formula & space group & experimental value & theory & bulk modulus [GPa] \\
\hline
Ga$_{3}$Zn$_{3}$Hf & R$\bar{3}$m & - & PET-MAD-S 1.6 (machine-learned potential) & 84 \\
ordered Rb$_{0.5}$K$_{0.5}$CuSe & P$\bar{3}$m1 & - & optPBE-vdW & 35 \\
W3MoC4 & Amm2 & - & PBEsol & 400 \\
ordered In$_{0.25}$Al$_{0.5}$Ga$_{0.25}$P$_{0.25}$Sb$_{0.75}$ & Cm & - & PET-OMat-S (machine-learned potential) & 50 \\
Zr2CoAs4 & P-4m2 & - & HSE06 & 133 \\
CuMoTi$_{2}$ & P4/mmm & - & PBEsol & 157 \\
Ga$_{4}$CdP$_{4}$Te & R3m & - & PET-OMat-S+D3(BJ) (machine-learned potential) & 70 \\
ordered Cd$_{2}$As$_{0.5}$P$_{0.5}$At & I$\bar{4}$ & - & PBEsol & 35 \\
baddeleyite-type hafnium oxide & - & bulk modulus 195 GPa (X-ray diffraction under pressure) & r2SCAN & 213 \\
Sn$_{2}$NbZrSb$_{2}$ & P4mm & - & HSE06 & 108 \\
CuAgY$_{2}$ & P4/mmm & - & HSE06 & 67 \\
BeCd$_{3}$SeTe$_{3}$ & R3m & - & PET-OMAD-S (machine-learned potential) & 46 \\
GaAgNiLa & R3m & - & PBEsol & 84 \\
Fe6AlGaSi4 & I4/mmm & - & PET-OMat-S (machine-learned potential) & 211 \\
NiRhCoAl & Pmmm & - & SevenNet-0 (machine-learned potential) & 164 \\
Ti$_{2}$BaKO$_{6}$ & Fm$\bar{3}$m & - & PET-OMat-S (machine-learned potential) & 148 \\